DFT results

1. FeGa2Se4 (space group I-42m): PBE density 4.863 g/cm³, mean distance to the nearest neighbour 2.439 Å, lattice constant a 5.513 Å, lattice constant c 11.48 Å, mean distance from the Fe site to its 4 nearest neighbours 2.429 Å
2. PbTi2ZrO6 (space group P4/mmm, tetragonal): PBEsol density 7.076 g/cm³, mean distance to the nearest neighbour 2.077 Å, lattice constant a 5.506 Å, lattice constant c 3.794 Å, mean distance from the Zr site to its 12 nearest neighbours 2.666 Å
3. HfZr3W2N6 (space group P-3m1): PBEsol density 11.12 g/cm³, mean distance to the nearest neighbour 2.229 Å, lattice constant a 2.990 Å, lattice constant c 17.44 Å, mean distance from the W site to its 6 nearest neighbours 2.194 Å
4. antiperovskite MgCo3C: PBE density 6.627 g/cm³, mean distance to the nearest neighbour 2.039 Å, lattice constant a 3.766 Å, mean distance from the Mg site to its 12 nearest neighbours 2.663 Å [lab value: a = 3.802 Å (powder X-ray diffraction)]
5. AgAuMn2As2 (space group P-4m2, tetragonal): PBEsol density 9.385 g/cm³, mean distance to the nearest neighbour 2.539 Å, lattice constant a 3.714 Å, lattice constant c 7.241 Å, mean distance from the Au site to its 12 nearest neighbours 2.885 Å
6. MgS (space group P63mc): PBE density 2.030 g/cm³, mean distance to the nearest neighbour 2.464 Å, lattice constant a 4.030 Å, lattice constant c 26.22 Å, mean distance from the Mg site to its 4 nearest neighbours 2.465 Å [lab value: MgS (cubic, Fm-3m): density 2.68 g/cm³ (theoretical density)]
7. In5P2AsBi2 (space group Cm, monoclinic): r2SCAN density 6.076 g/cm³, mean distance to the nearest neighbour 2.648 Å, lattice constant a 23.02 Å, lattice constant b 4.428 Å, lattice constant c 6.292 Å, β of the conventional cell 105.8 °
8. B2 YRh: PBEsol density 8.200 g/cm³, mean distance to the nearest neighbour 2.933 Å, lattice constant a 3.387 Å, mean distance from the Rh site to its 8 nearest neighbours 2.933 Å [lab value: a = 3.41 Å (CsCl type, 298 K)]